Calculated properties

formula; symmetry; case; observed; method; remark; result
CdZnSeTe; #25; -1% biaxial strain in the (001) plane; -; Stillinger-Weber (force field); -; volume 27.7 Å³/atom
SnPbGe₂ (tin lead germanide); #115; -0.5% biaxial strain in the (110) plane; -; PW91; -; volume 32.0 Å³/atom
intermetallic Lu₄IrAuAg₂; #166; -; -; PET-OMAD-S (machine-learned potential); -; "shear modulus (Hill average) 35.94 GPa; Young's modulus (Hill average) 96.31 GPa; elastic constant C11 152.1 GPa; elastic constant C12 78.05 GPa; elastic constant C13 70.31 GPa; elastic constant C33 161.8 GPa"
intermetallic Mn₃PtCu₂Al₆; #10; at 4.5 GPa; -; PBE; -; volume 13.1 Å³/atom
cubic diamond (carbon); -; -; Poisson's ratio = 0.07 (diamond, 298 K), Knoop hardness = 7000 kgf/mm² (diamond, 298 K), longitudinal speed of sound = 18.108 km/s (cubic, 298 K, quasi-isotropic), transverse speed of sound = 12.3 km/s (diamond, derived from measured elastic constants), Debye temperature = 1860 K (diamond); LDA; -; "Poisson's ratio (Hill average) 0.082; Vickers hardness (empirical estimate) 80.63 GPa; longitudinal speed of sound in a polycrystal 18.18 km/s; transverse speed of sound in a polycrystal 12.27 km/s; elastic Debye temperature 2242 K"
PbHf2SiO8; Pm; -; -; MS2; doubtful: it includes the strain energy of another functional's geometry; energy of formation -2.50 eV/atom
Sn₂GeSiN₄; #7; on the lattice of Zn2GeSiN4; -; vdW-DF; -; density of states within about 0.4 eV of the Fermi level 0.063 states/eV per atom
body-centered tetragonal indium; -; -; C44 = 6.53 GPa (bct, single crystal, 300 K); PBEsol; -; elastic constant C44 7.89 GPa
Sr₂NbZrO₆ (strontium niobium zirconium oxide); #123; at 5 GPa; -; PBE; -; density of states within about 0.2 eV of the Fermi level 0.206 states/eV per atom
B2 ruthenium monosilicide; -; -; -; PBE; without LO-TO splitting; top optical phonon 219 cm-1
NaLiSiH₆; #216; +1% uniaxial strain along [111]; -; PBEsol+D3(BJ); -; lowest optical phonon at the zone centre (negative if imaginary) -198.1 cm⁻¹
MgTa₁₁Si₈ (magnesium tantalum silicide); #83; -; -; PET-OMat-S (machine-learned potential); -; "shear modulus (Hill average) 106.0 GPa; Young's modulus (Hill average) 268.1 GPa; elastic constant C11 326.8 GPa; elastic constant C12 122.2 GPa; elastic constant C13 128.2 GPa; elastic constant C33 297.9 GPa"
2H-silver nickelate; #194; -; AgNiO2 (R-3m): volume = 11.45 Å³/atom (diffraction); LDA+U; -; volume 10.6 Å³/atom
FeTaSe4; -; sheet, +1.2% uniaxial strain along a shortest lattice vector; -; r2SCAN; -; "density of states within about 0.2 eV of the Fermi level 0.244 states/eV per atom; energy relative to the unstrained cell 1.407 meV/atom; uniaxial stress, positive in tension 1.133 N/m"
Sc₄Fe₄Ge₇ (scandium iron germanide); #69; -; -; PBE; -; energy of formation -0.56 eV/atom
LiNb₂O₅ (lithium niobium oxide); #63; -; -; LDA; -; energy of formation -2.92 eV/atom
Nb4CN3; Cmmm; -; -; PBE; -; lowest optical phonon at the zone centre (negative if imaginary) 96.30 cm⁻¹
intermetallic TiRh₃; #221; -; -; PBEsol+SOC; doubtful; mean Fermi velocity 3.908 10⁵ m/s
GeBiSbTe₄; #12; -; -; PET-OMat-S (machine-learned potential); -; "shear modulus (Hill average) 10.17 GPa; Young's modulus (Hill average) 27.47 GPa; Poisson's ratio (Hill average) 0.351; longitudinal speed of sound in a polycrystal 2.526 km/s; transverse speed of sound in a polycrystal 1.211 km/s; elastic Debye temperature 128.7 K"
face-centered cubic platinum; -; +1.6% biaxial strain in the (001) plane; -; MEAM (force field); -; "energy relative to the unstrained cell 5.472 meV/atom; mean in-plane stress, positive in tension 3.482 GPa"
InAlAsBi; #25; -; -; PET-MAD-S 1.6 (machine-learned potential); without LO-TO splitting; top optical phonon 313 cm-1
Sb₄Ga₂Se₆Te₃; -; nanosheet, +1% biaxial strain in its plane; -; PBE; -; "mean distance to the nearest neighbour 2.628 Å; height between the outermost atoms 8.762 Å; shortest distance from Se to its first shell of neighbours 2.414 Å; longest distance from Se to its first shell of neighbours 2.994 Å"
Mg4ZnS2Te3; R3m; -; -; PBE; -; volume 28.6 Å³/atom
SrVF6; Cmme; -; -; r2SCAN; -; largest spin moment on one atom 1.000 μB